DFT-PBEsol run on Ag2Au2SnPbO4 (C2) finished: computed minimum direct band gap = 0.651 eV
LAK run on In3PSb2 (I-4m2) finished: computed minimum direct band gap = 0.355 eV
HSE12 run on NiAs-type MgSe (P63/mmc), +1.5% (0001) biaxial strain finished: computed minimum direct band gap = 3.562 eV, E_strain = 4.313 meV atom⁻¹, mean in-plane stress (negative in compression) = 2.279 GPa; vs lab value: unstrained MgSe (zinc blende, F-43m): band gap = 4.05 eV (300 K)
DFT-r2SCAN run on InGaN2 (indium gallium nitride) (R3m) finished: computed minimum direct band gap = 0.440 eV; vs lab value: In0.5Ga0.5N (alloy, wurtzite, P63mc): band gap = 1.75 eV (film, 295 K, optical absorption)
DFT-HSE06 run on Al2B2BaO7 (R32), in the BaSb2B2O7 lattice finished: computed minimum direct band gap = 4.237 eV; vs lab value: unstrained Al2B2BaO7 (R32): optical gap = 6.19 eV
GW (G0W0@HSE06) run on SnSi3 (tin silicide) (R3m), -1.6% (0001) biaxial strain finished: computed minimum direct band gap = 1.352 eV
DFT-HSE06 run on Cu3PS4 (Pmn21), +1.6% (001) biaxial strain finished: computed minimum direct band gap = 2.275 eV
DFT-HSE06 run on ilmenite-type O3SnZn, +1.2% [0001] uniaxial strain finished: computed minimum direct band gap = 3.464 eV, E_strain = 0.942 meV atom⁻¹, σ (uniaxial, tension positive) = 2.219 GPa; vs lab value: unstrained O3SnZn (R-3): band gap = 3.7 eV (powder, optical absorption)